Calculated properties

crystal & space group & method & result & experiment \\
\hline
zircon-type O₄SiZr (100) & - & the study of adsorption in HSE06+D4 (starting from r²SCAN's structures) & HSE06-D4 adsorption energy of H₂O -1.06 eV; HSE06-D4 adsorption energy of NH₃ -1.27 eV; HSE06+D4 adsorption energy difference (H₂O minus NH₃) 0.21 eV & - \\
As₃₂Be₁₆Ge₁₅Zr & P4̄ & r²SCAN & total magnetic moment per atom 0.00 μB per atom & - \\
BrLa₂N & P6₃/mmc & r²SCAN & crystallographic density D_x 6.60 g/cm3; energy relative to competing phases -20 meV atom⁻¹; cohesive energy (E_coh) 5.18 eV atom⁻¹; DOS at the Fermi level 0.22 per eV per atom & - \\
BaCu2O2 & I41/amd & r²SCAN+U & atomic volume 16.4 Å³ per atom & volume 16.48 Å³/atom (diffraction) \\